First-principles data

BaZrF6 in Cmme, no. 67 was studied in PET-MAD-S 1.6 (machine-learned potential), where its atomic volume equals 15.0 Å3/atom. Experiment gives BaZrF6 (Cmme) a volume of 15.02 Å³/atom (293 K, diffraction).

Sc2AgZn in Cmcm, no. 63 was studied in DFT-LDA, where its atomic volume equals 17.7 Å3/atom.